Crystal, Space group, Case, Functional, Remark, Result, lab value
A15 AuZr3, Pm-3n, (111) facet, r²SCAN, -, specific surface energy 1.86 J/m², -
PrZnSbO, P4/nmm, -, HSE, 4f moments left out, net magnetic moment μ 0.00 μB/atom, -
rhombohedral In10MgO16, R3m, -, r²SCAN, -, "phononic thermal conductivity κ_ph parallel to the crystallographic a axis at room temperature from the BTE at the r2SCAN level 7.93 W/(m K); r2SCAN lattice thermal conductivity κ_L in the b direction at room temperature from the phonon Boltzmann equation 7.93 W/(m K); r2SCAN BTE lattice thermal conductivity along c at room temperature 5.78 W/(m K); phonon mean free path at 50% cumulative lattice thermal conductivity at room temperature (BTE, r2SCAN) 86.2 nm; lattice contribution to the thermal conductivity at room temperature (directional average, single isotope per element, r2SCAN + BTE) 7.22 W/(m K); proportion of heat-carrying phonon scattering due to four-phonon interactions in an r2SCAN BTE calculation at room temperature 4.0 %", -
orthorhombic TaAg2KSe4, Ama2, -, r2SCAN+rVV10, -, crystal density 5.35 g/cm3; decomposition energy ΔE_d (compound minus competing phases) 18 meV atom⁻¹; cohesion energy 4.03 eV atom⁻¹, -
monoclinic AuSrO2, C2/m, -, an optimally tuned hybrid with spin-orbit coupling, -, computed band gap 3.14 eV, -
rhombohedral SnMgBi2O6, R3, -, r2SCANh, -, computed band gap 4.28 eV, -
B2 CdCa, -, -, r2SCAN+rVV10, -, V/N 27.3 Å³ per atom, -
chalcopyrite ZnSiAs2, I-42d, "temperature: 600, bands: hse06, doping: 20", "Boltzmann transport at a constant relaxation time (r2SCAN's bands fitted to HSE06's, with spin-orbit coupling)", -, "p-type Seebeck coefficient S (CRTA, p = 10²⁰ cm⁻³, T = 600 K) 191 μV K⁻¹; conductivity effective mass at a hole concentration of 10²⁰ cm⁻³ and 600 K 0.48 mₑ; complexity factor (p-type, 10²⁰ carriers/cm³, 600 K) 2.8; p-type PF_max (600 K, τ = 10 fs) 30.2 μW/(cm K²); maximum p-type power factor along the best axis at 600 K (τ = 10 fs) 34.0 μW/(cm K²); thermoelectric power factor (PF) anisotropy ratio, best/worst axis, with hole doping optimised for the best axis (T = 600 K) 1.2", -
spinel In2HgS4, -, temperature: 300, HSE, -, "lattice thermal conductivity along the c axis at room temperature (BTE, HSE06) 1.90 W/(m K)", -
triclinic Mg2B2O5, -, -, HSE, -, HSE06 BTE lattice thermal conductivity κ_L in the best-conducting direction at room temperature 11.17 W/(m K), -
Cu4Au3Al, Immm, -, "r2SCAN, from the Fermi surface", -, ⟨ω_p⟩ 6.43 eV, -
double perovskite Ba2ScNbO6, Fm-3m, -, r²SCAN, -, V/N 14.0 Å³ per atom, -
rock-salt YAs, Fm-3m, -, GGA-PBEsol, -, computed band gap 0.00 eV, -
monoclinic W3Pr2O12, C2/c, -, HSE, 4f levels left out, computed band gap 5.32 eV, -
triclinic MoTe4Br, P-1, -, HSE, -, computed E_g^dir 1.38 eV, -
monoclinic Ni4ZnO5, C2/m, "temperature: 300, grain: 1", Boltzmann equation in r2SCAN+U, -, "mean phonon Γ/ω at room temperature (r2SCAN+U BTE) 2.12 %; relative contribution of phonon coherences to the lattice thermal conductivity at room temperature (BTE, r2SCAN+U) 3.19 %", -
tetragonal Al2TeS2, I4_1md, -, DD-r2SCANH with spin-orbit coupling, -, computed band gap 4.09 eV, -
blossite (V2Cu2O7), -, -, r²SCAN, -, formation energy per atom -1.88 eV atom⁻¹, -
hexagonal Ti5Si3B, P6_3/mcm, -, r²SCAN, -, spectral width of the hyperbolic region 0.00 eV; C* (CIE L*C*h) 4; perceptual lightness L* 77; red–green coordinate a* -3; b* component in CIE L*a*b* color space 3; lowest principal plasma energy 2.39 eV, -
tetragonal InCuGeS4, I-4, -, HSE, -, computed band gap 2.41 eV, -
Zr5Sn3B, P63/mcm, -, r²SCAN, -, spectral width of the hyperbolic region 0.00 eV; C* (CIE L*C*h) 4; perceptual lightness L* 77; red–green coordinate a* -3; b* component in CIE L*a*b* color space 3; lowest principal plasma energy 1.90 eV, -
monoclinic Mo3Nd2O12, C2/c, -, HSE, -, crystal density 5.11 g/cm3; decomposition energy ΔE_d (compound minus competing phases) 21 meV atom⁻¹, density = 5.14 g/cm³
trigonal RhLa2Br2, P-3m1, temperature: 300, Boltzmann equation in r2SCAN+D4, "without scattering by electrons; metallic, and in good metals electrons carry most of the heat; the lattice part leaves out scattering by electrons, so may be too high", average lattice thermal conductivity at room temperature from the Boltzmann transport equation with r2SCAN 1.34 W/(m K); lattice thermal conductivity along the least conductive direction at room temperature (dispersion-corrected r2SCAN) 0.413 W/(m K); ratio of largest to smallest principal lattice thermal conductivity at room temperature from the phonon Boltzmann equation at the r²SCAN level 4.35, -
cubic Hf2Gd2O7, Fd-3m, -, HSE, -, "highest zone-centre vibrational wavenumber from HSE06, excluding the LO shift 795 cm⁻¹; HSE06 Raman efficiency of the most intense line above 50 cm⁻¹ 150.6 10⁻⁹ per cm and steradian; HSE06 Raman efficiency summed over all non-longitudinal modes above 50 cm⁻¹ 246.8 10⁻⁹ per cm and steradian; area of the most intense Raman band as a percentage of the total spectral area (HSE06) 61 %; wavenumber of the most intense Raman band calculated with HSE06 309 cm⁻¹", "highest zone-centre phonon = 767 cm⁻¹ (powder, Raman)"
zinc blende CdTe, -, temperature: 300, GGA-PBEsol, -, "largest eigenvalue of the κ_l tensor at room temperature (Peierls–Boltzmann equation, DFT-PBEsol) 5.93 W/(m K); PBEsol-BTE mean phonon thermal conductivity at room temperature neglecting phonon-isotope scattering 6.08 W/(m K); relative contribution of four-phonon processes to the scattering of heat-carrying modes at room temperature, from the Boltzmann transport equation with the PBEsol functional 36.0 %; MFP above which phonons contribute half of κ_L at room temperature from the Boltzmann transport equation with PBEsol 163.8 nm; phonon thermal conductivity in the a direction at room temperature from the BTE with PBEsol force constants 5.93 W/(m K); lattice thermal conductivity along the b axis at room temperature from the Boltzmann transport equation with PBEsol 5.93 W/(m K)", thermal conductivity = 6.28 W/(m K)
Y3GaO6, Cmc21, -, HSE, -, formation energy per atom -3.30 eV atom⁻¹, -
Fe2TiO5, Cmcm, -, "HSE06, on the structure from r2SCAN+U, of the electrons alone, at long wavelengths", -, optical anisotropy Δn 0.046; refractive index 2.276, "refractive index = 2.39 (pseudobrookite, at 589 nm)"
Bi2SiO5, Cmc21, -, r2SCAN+rVV10, -, computed band gap 3.27 eV, -
tetragonal Nb5K2O9, P4/mmm, -, r²SCAN, -, bulk modulus K 197 GPa, -
tetragonal La2SrTe4, I-42d, "temperature: 300, mass of: Sr, mass: 138.9", "Boltzmann equation in r2SCAN, with Sr's mass set to 138.9", -, "wave-like tunneling fraction of the lattice thermal conductivity at room temperature from the Boltzmann transport equation in r2SCAN with the mass of one element altered 18.59 %; 4-phonon to total scattering rate ratio τ_4ph⁻¹/τ_tot⁻¹ for heat-carrying modes with one element's mass rescaled (phonon BTE, r2SCAN, 300 K) 9.4 %; mean free path Λ_50 at which the normalized cumulative κ_lat reaches 0.5 (r²SCAN BTE, one element's mass modified, T = 300 K) 8.2 nm; κ_ph,a (300 K, r2SCAN BTE, modified mass for one atomic species) 1.01 W/(m K); κ_L along b at room temperature (r2SCAN, phonon BTE, modified mass for one element) 1.01 W/(m K); κ_ph ∥ c (300 K, phonon BTE, DFT-r2SCAN, modified mass for one element) 1.01 W/(m K)", -
rhombohedral RhY3O6, R-3, -, r²SCAN, -, shear modulus G 53 GPa; modulus of elasticity 141 GPa, -
orthorhombic La2CN3Cl, Cmmm, -, r²SCAN, -, net magnetic moment μ 0.00 μB/atom, -